Compound	Symmetry	System	Method	Remark	Result	observed
tantalum tin selenide (Ta<sub>4</sub>SnSe<sub>10</sub>)	R3m	-	DFT (LDA)	-	electronic DOS in a window of about ±0.4 eV centered on the Fermi energy 0.639 states/eV per atom	-
Pt	Fm-3m	-	DFT-PBEsol	-	single-crystal elastic constant C44 86.93 GPa	C44 76 GPa (fcc)
AlBN<sub>2</sub>	Cm	ε<sub>biax</sub> = +1% in the (001) plane	PW91	-	electron band mass 0.75 m_e	-
niobium vanadium silicide (Nb<sub>4</sub>V<sub>2</sub>Si<sub>5</sub>)	Ibam	-	DFT-PBE	-	total magnetic moment per atom 0.00 μ_B/atom	-
tungsten molybdenum nitride (W<sub>3</sub>Mo<sub>5</sub>N<sub>8</sub>)	P-3m1	-	PET-OMat-S (machine-learned potential)	-	single-crystal elastic constant C44 212.0 GPa; Poisson's ratio (Voigt–Reuss–Hill average) 0.261; aggregate compressional wave velocity V<sub>P</sub> 7.377 km s⁻¹; transverse sound velocity v<sub>t</sub> of the polycrystalline aggregate 4.198 km s⁻¹; θ<sub>D</sub>^el 641.1 K	-
HfO<sub>8</sub>Si<sub>2</sub>Sn	I-4m2	-1.5% (001) biaxial strain, out-of-plane dimension fixed	DFT (LDA)	-	calculated band gap E<sub>g</sub> 3.09 eV	-
platinum arsenide (PtAs<sub>2</sub>)	Pa-3	-	SevenNet-0 (machine-learned potential)	-	arithmetic mean of the Voigt and Reuss shear moduli 26.46 GPa; isotropic Young's modulus in the Voigt–Reuss–Hill (VRH) scheme 74.46 GPa; single-crystal elastic constant C11 174.9 GPa; single-crystal elastic constant C12 112.5 GPa; single-crystal elastic constant C44 23.71 GPa; Poisson's ratio (Voigt–Reuss–Hill average) 0.407	-
As<sub>2</sub>Br<sub>3</sub>Ca<sub>6</sub>Cl<sub>3</sub>	P4mm	-	DFT-PBEsol	-	calculated lowest direct bandgap 1.584 eV	-
strontium zirconium lead oxide (Sr<sub>2</sub>ZrPbO<sub>6</sub>)	Pmm2	constrained to the Sr<sub>2</sub>ZrTiO<sub>6</sub> lattice	DFT-PBE	-	mean distance to the closest neighbouring atom 2.136 Å; mean distance between the lead site and the 5 closest atoms 2.050 Å	-
GeHfO<sub>8</sub>Si<sub>2</sub>	Pmmm	-	DFT-PBE	-	calculated band gap E<sub>g</sub> 1.58 eV	-
GeTe	F-43m	-	rev-vdW-DF2	-	cell volume per atom 39.1 Å3/atom	GeTe (Fm-3m): volume 27.27 Å³/atom (diffraction)
rutile GeO<sub>2</sub>	P4<sub>2</sub>/mnm	ε_[100] = +1.6%, uniaxial	DFT-PBE	-	electron band mass 0.21 m_e	-
Al<sub>2</sub>AsGa<sub>2</sub>P<sub>3</sub>	Pm	-	PBE+D3	-	calculated lowest direct bandgap 1.472 eV	-
GaAl4P4As	R3m	at 2 GPa	DFT (LDA)	-	directional harmonic mean hole mass ⟨1/m<sub>h</sub>*⟩⁻¹ 0.317 m_e	-
HfV4N5	I4/m	-	DFT-r2SCAN	-	electronic DOS in a window of about ±0.2 eV centered on the Fermi energy 0.494 states/eV per atom	-
Cu<sub>2</sub>NiAg intermetallic	F-43m	-	PET-OMat-S (machine-learned potential)	without LO-TO splitting	ω<sub>max</sub>(Γ) 221 cm^-1	-